First-principles data

formula & space group & case & experiment & method & calculated bandgap energy [eV] \\
\hline
Hg11Ga4P4Cl16 & C2/m & uniaxial strain ∥ [001]: +1% & - & r²SCAN+D4 & 2.50 \\
Ta3CN2 & Amm2 & under biaxial strain of +1.5% in the (010) plane & - & MS2 & 0.00 \\
Au2ZnSiS4 & I-42m & at a pressure of 6 GPa & - & rSCAN & 0.82 \\
PtTe2 & P-3m1 & uniaxial strain ∥ [0001]: +3% & PtTe2 (1T monolayer, P-3m1): band gap 0.51 eV (monolayer, film, scanning tunneling spectroscopy) & r²SCAN+D3(BJ) & 0.00 \\
Be12Co & I4/mmm & under biaxial strain of -0.5% in the (001) plane & - & DFT (PBE) & 0.00 \\
Li2ClF & P4/mmm & uniaxial strain ∥ [100]: -1.5% & - & HSE06@PBE & 7.82 \\
In6Se7 & P21/m & +1.6% uniaxial strain along [010] & unstrained In6Se7 (P21/m): band gap 0.77 eV (20 K, microtransmittance) & r2SCAN meta-GGA & 0.18 \\
MoS2 & - & sheet, -2.4% biaxial strain in its plane & - & HSE06@PBE & 2.32 \\
MgSiO3 & R3c & +3% strain along the [0001] axis, no transverse cell relaxation & unstrained MgSiO3 (enstatite, Pbca): band gap 8.8 eV (300 K, normal-incidence specular reflectance) & r2SCAN meta-GGA & 5.13 \\
BaZn2P2 & I4/mmm & - & - & DFT (PBEsol) & 0.00 \\
GaAlAs2 & P3m1 & under biaxial strain of +0.75% in the (0001) plane & - & DFT (PBE) & 0.76 \\
IrPd2NiSi2 & P3m1 & - & - & r2SCAN meta-GGA & 0.00 \\
Ba3Cd2As4 & C2/m & - & - & PBE+D3(BJ) & 0.00 \\
α-GeTe & R3m & - & optical gap 0.8 eV (crystalline, approximate absorption edge, probably Burstein-shifted above the true gap) & SCAN & 0.40 \\
GeScBiTe4 & I-4m2 & uniaxial strain ∥ [001]: +1% & - & DFT (PBEsol) & 0.00 \\
MgZnO2 & P3m1 & - & MgZnO2 (alloy, P63mc): band gap 4.5 eV (film) & PBE0 & 4.11 \\